Calculated properties

Measurements on CuWO4 (P-1) find an ordered moment of 0.67 μB (for Cu). According to hybrid DFT (HSE06), triclinic CuWO₄ (remark: not the ground state) has a highest spin moment of any atom of 0.781 μ_B.